Calculated properties

Task: estimate the EAM (force field) result for Ag$_2$Cu in No. 69.
Answer: cell volume per atom 15.3 A^3/atom

Q: What does DFT-HSE06 give for Ti substituting for V in scheelite-type ScVO4 in I41/a (1 in 8) (remark: doubtful: a hybrid seldom loses a moment, so this one has probably kept a false state from its start)?
A: The computed width of the largest electronic gap close to E$_F$ is 3.669 eV, the computed highest occupied to lowest unoccupied eigenvalue gap is 0.000 eV, the net spin magnetic moment per cell is 0.000 μ_B and the largest local spin magnetic moment μ$_{spin}$ is 0.000 μ_B.
Experiment gives undoped ScVO4 (I41/amd) an optical gap of 3.49 eV (77 K, lowest band of the luminescence excitation spectrum).

Q: What does DFT-HSE06 give for a substitutional manganese impurity at the germanium site (Mn$_\text{Ge}$) in scheelite HfGeO$_4$ (1 in 4)?
A: The a is 4.859 Å, the unit cell dimension c is 10.45 Å, the average distance from the dopant site to its 4 nearest neighbors is 1.812 Å and the change in cell volume per atom is -0.352 %.

Task: estimate the mBEEF result for a neutral He interstitial in KAgRuF6 in P312 (27-atom cell) (remark: doubtful: the cells may differ in a second way, such as a distortion that only some of them made, so their differences needn't come from the stated change).
Answer: computed width of the largest electronic gap close to E$_F$ 1.803 eV and computed highest occupied to lowest unoccupied eigenvalue gap 0.625 eV